Calculated properties

r2SCAN+SOC predicts that an ordered Sr1.5Ca0.5Zn(110) slab (P4/mmm, tetragonal) (5.5 Å slab) has a vacuum work function of 2.6 eV.
r2SCAN+SOC gives a TiNb4Ge3(101) slab (I4/mcm, tetragonal) (11.2 Å slab) a vacuum work function of 4.1 eV.
r²SCAN gives a (010) film of La3Au2As4 (about 8 Å thick (on the ordered crystal's own axes), with P for the outermost As) a vacuum work function of 3.8 eV.
HSE06 gives the (11-20) surface of Nb4GaC2P (P-6m2) (6.4 Å film) a vacuum work function of 3.7 eV.
r2SCAN+SOC gives a Bi2CuO4(100) slab (I4/mmm, tetragonal) (3.9 Å slab) a vacuum work function of 4.7 eV. When Bi2CuO4 (P4/ncc) is measured, the work function is 5.79 eV (film, UPS secondary-electron cutoff).
MGGAC predicts that a MoCo3Si5(11-20) slab (P3m1, trigonal) (7.5 Å slab) (remark: doubtful: the k-mesh, or the interpolation on it, may be too coarse) has a vacuum work function of 5.0 eV.
vdW-DF3-opt1 predicts that an YOs2Si2(100) slab (I4/mmm, tetragonal) (4.1 Å slab) has a vacuum work function of 4.6 eV.
r²SCAN gives a Cu2Sn3(0001) slab (P63/mmc, hexagonal) (6.3 Å slab) a vacuum work function of 4.2 eV.
r²SCAN gives a Sc3FeC4(010) slab (Immm, orthorhombic) (6.5 Å slab) a vacuum work function of 4.1 eV.
rMS-RPBEl gives a Mg2Sc2Ag3(0001) slab (R-3m, rhombohedral) (14.2 Å slab) a vacuum work function of 3.6 eV.
r2SCAN+SOC predicts that a TiW3(010) slab (Immm, orthorhombic) (8.9 Å slab) has a vacuum work function of 4.8 eV.
LDA gives a NaCrSe2(11-20) slab (R3m, rhombohedral) (5.6 Å slab) a vacuum work function of 4.3 eV.
r²SCAN gives an Y2AgSe(110) slab (Cmcm, orthorhombic) (7.8 Å slab) a vacuum work function of 2.9 eV.
PBEsol gives the (110) surface of Co2ZnGe (P4/mmm) (8.0 Å film) a vacuum work function of 4.9 eV.
r2SCAN+SOC gives a full-Heusler TiRu2Si(110) slab (6.3 Å slab) a vacuum work function of 4.4 eV.
r²SCAN predicts that a (001)-oriented film of Ta3Mo (~11 Å slab cut parallel to {332} of the cubic parent structure, with W occupying the outermost Ta sites) has a vacuum work function of 4.3 eV.
LDA gives a MgRh3In2(010) slab (Cmmm, orthorhombic) (20.1 Å slab) a vacuum work function of 4.7 eV.
r2SCAN+rVV10 predicts that an α-AgAlO2(10-10) slab (6.7 Å slab) has a vacuum work function of 5.5 eV.
r²SCAN predicts that a LiScAuAl(110) slab (F-43m, cubic) (9.0 Å slab) has a vacuum work function of 3.0 eV.
PBEsol predicts that a CoS2Cl2(001) slab (C2/m, monoclinic) (20.9 Å slab) has a vacuum work function of 5.8 eV.
PBEsol predicts that a (10-11) film of AgCu2Sn4 (about 7 Å thick (on the ordered crystal's own axes)) has a vacuum work function of 4.2 eV.
r²SCAN gives the (001) surface of VMo11 (Immm) (13.2 Å film) a vacuum work function of 4.6 eV.
r²SCAN gives a SrPdSi3(100) slab (I4mm, tetragonal) (10.7 Å slab) a vacuum work function of 3.7 eV.
BLYP predicts that the (100) surface of ZrPd6Au2 (C2/m) (4.2 Å film) has a vacuum work function of 4.6 eV.
r²SCAN predicts that a Sc2Sb(101) slab (P4/nmm, tetragonal) (14.7 Å slab) has a vacuum work function of 2.8 eV.
r2SCAN-L gives a TaRh(001) slab (P4/nmm, tetragonal) (6.0 Å slab) a vacuum work function of 4.1 eV.
HSEsol gives the (110) surface of IrRhCoAl3 (P4mm) (8.3 Å film) (remark: doubtful) a vacuum work function of 4.9 eV.
SCAN+rVV10 predicts that a Mg4La2PtAg(110) slab (Amm2, orthorhombic) (3.9 Å slab) has a vacuum work function of 3.0 eV.
HSE12s gives a Fe3Co2Pt4Ni(110) slab (Pmm2, orthorhombic) (6.4 Å slab) a vacuum work function of 4.7 eV.
HSE06 gives a (010)-oriented film of Nb3MoRu2 (~13 Å slab cut parallel to {110} of the cubic parent structure, with Ir occupying the outermost Ru sites) a vacuum work function of 4.6 eV.
HSE06 predicts that a TaNb2O6(001) slab (P42/mnm, tetragonal) (8.7 Å slab) has a vacuum work function of 3.1 eV.
r2SCAN+D3(BJ)-ATM gives a MgSc4Ag5(101) slab (P4/mmm, tetragonal) (9.8 Å slab) a vacuum work function of 3.6 eV.